First-principles data

## Zn5HgSe2Te4 (P3m1)
GGA-PBE results
density: 5.772 g/cm³
mean distance to the nearest neighbour: 2.606 Å
lattice constant a: 4.311 Å
lattice constant c: 21.38 Å
mean distance from the Zn site to its 4 nearest neighbours: 2.625 Å

## In₂AlSb₂As (P3m1)
GGA-PBEsol results
density: 5.199 g/cm³
mean distance to the nearest neighbour: 2.639 Å
lattice constant a: 4.429 Å
lattice constant c: 10.81 Å
mean distance from the Sb site to its 4 nearest neighbours: 2.752 Å

## Ag (Fm3̄m), ε_[110] = +1.5%, uniaxial
GGA-PBEsol results
density: 10.77 g/cm³
mean distance to the nearest neighbour: 2.854 Å
shortest distance from Ag to its first shell of neighbours: 2.854 Å
longest distance from Ag to its first shell of neighbours: 2.908 Å
mean transverse strain: -0.684 %
observed: unstrained Ag (Fm-3m): density = 10.5 g/cm³ (bulk)

## H4MnO2Cl2 (C2/m)
GGA-PBE results
density: 2.096 g/cm³
mean distance to the nearest neighbour: 1.388 Å
lattice constant a: 8.166 Å
lattice constant b: 8.692 Å
lattice constant c: 3.755 Å
β of the conventional cell: 105.7 °
observed: density = 2.259 g/cm³ (298 K, X-ray diffraction), a = 7.406, b = 8.803, c = 3.688 Å (298 K, X-ray powder diffraction, on the paper's own axes)